tetragonal ZrO2 in P4_2/nmc, No. 137, under biaxial strain of -2% in the (100) plane by rigid-ion Morse (force field) (remark: doubtful) -> cell volume per atom 10.7 Å3/atom [observed: unstrained ZrO2 (P42/nmc): volume 11.13 Å³/atom (diffraction)]
orthorhombic Hf3MoIr2 in Cmmm, No. 65 by PBEsol -> cell volume per atom 17.1 Å3/atom